At the PBE0 level, InBN2 (P3m1) shows a calculated minimum direct band gap of 2.170 eV. At the GGA-PBEsol level, Cs<sub>6</sub>CoZnCl<sub>10</sub> (I-42m) (under 3 GPa pressure) shows a relative change in volume ΔV/V<sub>0</sub> of -13.59 %. At the GGA-PBE level, PtSi<sub>4</sub> (P4/nbm) (uniaxially strained by -1.5% along [100]) shows a strain-induced change in total energy of 1.428 meV per atom and a σ (uniaxial, tension positive) of -1.894 GPa. According to MACE-MPA-0 (machine-learned potential), stannic sulfide (I-42d) has a G<sub>VRH</sub> of 7.59 GPa, a modulus of elasticity (Hill average) of 18.38 GPa, an elastic tensor component C<sub>11</sub> of 19.94 GPa, an elastic tensor component C<sub>12</sub> of -0.90 GPa, an elastic tensor component C<sub>13</sub> of 12.77 GPa and an elastic tensor component C<sub>33</sub> of 25.76 GPa. According to GGA-PBE, KMnP (P4/nmm) (under biaxial strain of +1.5% in the (001) plane) (remark: not the ground state) has a calculated band gap of 0.00 eV. According to GGA-PBEsol, ordered AlP<sub>0.5</sub>Sb<sub>0.5</sub> (P3m1) (uniaxially strained by -0.5% along [11-20]) (remark: without LO-TO splitting) has a highest Γ-point phonon frequency of 412 cm^-1. According to DFT-LDA, ordered Ba<sub>0.5</sub>Ca<sub>0.5</sub>SnO<sub>3</sub> (P4/mmm) (-2.4% equibiaxial strain in (001), other strain components zero) (remark: doubtful) has a strain-induced change in total energy of 22.73 meV per atom. At the GGA-PBE level, Co<sub>6</sub>TiSi<sub>2</sub> (P-6) (under 9 GPa pressure) shows a density of states within about 0.2 eV of the Fermi energy of 1.025 states/eV per atom. According to MACE-MPA-0 (machine-learned potential), wurtzite magnesium monoxide (uniaxially strained by -0.8% along [11-20]) has a strain-induced change in total energy of 0.336 meV per atom and a σ (uniaxial, tension positive) of -1.114 GPa. According to GGA-PBEsol, AuTe₂I (Pmma, No. 51) ((010) in-plane biaxial strain of -1.5%) (remark: doubtful) has a density of states within about 0.2 eV of the Fermi energy of 0.121 states/eV per atom. According to PET-MAD-S 1.6 (machine-learned potential), Ag₂InScF₆ (#225) has a volume of 16.0 Å^3/atom. According to r²SCAN, WNbAs₂P₂ (Cm, No. 8) (+3% strain applied along the [001] axis) has a density of states within about 0.2 eV of the Fermi energy of 0.438 states/eV per atom, a strain-induced change in total energy of 8.921 meV per atom and a σ (uniaxial, tension positive) of 5.926 GPa. According to PBE+U, MnPtF<sub>4</sub> (I4/mcm) has a ΔE<sub>f</sub> of -2.02 eV/atom. According to PET-OMat-S (machine-learned potential), Ag<sub>5</sub>AuSn<sub>2</sub> (Pmm2) (remark: without LO-TO splitting) has a highest Γ-point phonon frequency of 133 cm^-1. According to MACE-MPA-0 (machine-learned potential), BaPbHf<sub>2</sub>O<sub>6</sub> (P4/mmm) (under biaxial strain of -3% in the (001) plane) has a strain-induced change in total energy of 31.85 meV per atom and a direction-averaged in-plane stress σ<sub>ip</sub> (positive for tension) of -12.36 GPa. According to PBE+D3(BJ), ordered TiS<sub>1.25</sub>Se<sub>0.75</sub> (P3m1) (P3m1-ordered, unlike-pair fraction 10%) has a ΔE<sub>f</sub> of -1.17 eV/atom. According to PET-OMat-S (machine-learned potential), Ti<sub>3</sub>VSi<sub>4</sub> (Pmmm) (uniaxially strained by -2.4% along [100]) has a strain-induced change in total energy of 3.754 meV per atom and a σ (uniaxial, tension positive) of -3.445 GPa. At the PBE+D3(BJ) level, PbGa4Te7 (P-3m1) (-1.5% biaxial strain in the (0001) plane) shows a lattice parameter a of 4.068 Å, a lattice parameter c of 22.26 Å, a ρ<sub>calc</sub> of 7.180 g/cm^3, an average nearest-neighbor distance of 2.838 Å, a shortest bond length from Te to its first coordination sphere of 2.752 Å and a longest Te–X distance (X = first-shell neighbor) of 3.183 Å. According to GGA-PBEsol, CrMnO<sub>4</sub> (Cmmm) (uniaxially strained by -2.25% along [100]) has a longest O–X distance (X = first-shell neighbor) of 1.890 Å and an average strain perpendicular to the loading direction of 0.381 %. According to r²SCAN, In2NAs (Pmn21) has a calculated band gap of 0.00 eV. As measured, PbTiO3 (macedonite, tetragonal perovskite, P4mm) has a density of 7.82 g/cm³. At the GGA-PBEsol level, lead(II) titanate (P6<sub>3</sub>/mmc) shows a ρ<sub>calc</sub> of 8.079 g/cm^3, an average nearest-neighbor distance of 2.063 Å, a lattice parameter a of 5.608 Å and a Pb-site bond length averaged over the 12 nearest neighbours of 2.832 Å. At the GGA-PBE level, NiCoSi<sub>2</sub> (P4/mmm) shows a density of states within about 0.2 eV of the Fermi energy of 0.569 states/eV per atom and a mean carrier speed at the Fermi energy of 4.024 10⁵ m/s. At the mBJ level, KBiHf<sub>2</sub>O<sub>6</sub> (P4/mmm) shows a conduction-band effective mass of 0.61 m₀. In the lab, W (Im-3m) shows a C44 of 160 GPa (bcc), a Poisson's ratio of 0.29 (bcc), a longitudinal speed of sound of 5410 m/s, a transverse speed of sound of 2890 m/s, or 2.89 km/s (298 K, annealed) and a Debye temperature of 400 K (compiled low-temperature limit). According to GGA-PBEsol, wolfram has an elastic tensor component C<sub>44</sub> of 150.9 GPa, an isotropic Poisson ratio (VRH) of 0.291, a polycrystalline longitudinal elastic wave velocity v<sub>l</sub> of 5.248 km/s, a shear sound speed (polycrystalline) of 2.848 km/s and a Debye temperature from elastic wave velocities of 377.5 K. Experiment gives unstrained HfO2 (monoclinic, P21/c) a band gap of 5.7 eV. At the HSE06@PBE level, HfO2 (P42/nmc) (+2% uniaxial strain along [001], other dimensions held) shows a calculated band gap of 6.46 eV. According to GGA-PBEsol, MnFeNiO<sub>4</sub> (Imma) (uniaxial strain ∥ [100]: +1.6%, transverse dimensions constant) has an average nearest-neighbor distance of 1.919 Å, a shortest bond length from Fe to its first coordination sphere of 1.892 Å and a longest Fe–X distance (X = first-shell neighbor) of 1.904 Å. At the PET-OMat-S (machine-learned potential) level, PdHfO3 (R-3) (on the lattice of NiHfO3) shows an elastic tensor component C<sub>44</sub> of 68.51 GPa, an isotropic Poisson ratio (VRH) of 0.413, a polycrystalline longitudinal elastic wave velocity v<sub>l</sub> of 5.510 km/s, a shear sound speed (polycrystalline) of 2.120 km/s and a Debye temperature from elastic wave velocities of 317.0 K. According to DFT-LDA, Ni2PtPd (I4/mmm) has a magnetic moment of 0.52 μ_B/atom. At the PBE0 level, boron orthophosphate (I-4) (under 15 GPa pressure) shows a calculated minimum direct band gap of 11.29 eV. At the GGA-PBE level, SnSiO4 (Cc) (-0.5% uniaxial strain along [100]) shows a conduction-band effective mass of 0.75 m₀. As measured, CsCdBr3 (P63/mmc) has an optical gap of 4.1 eV (experimental value quoted from earlier work). At the HSE06@PBE level, CsNiCl3-type cesium cadmium tribromide shows a calculated band gap of 4.06 eV. Measurements on unstrained PbSe (Fm-3m) find a zone-centre TO phonon of 44 cm⁻¹ (300 K). According to GGA-PBE, lead monoselenide (Fm-3m) (fixed PbS cell) (remark: without LO-TO splitting) has a highest Γ-point phonon frequency of 80 cm^-1.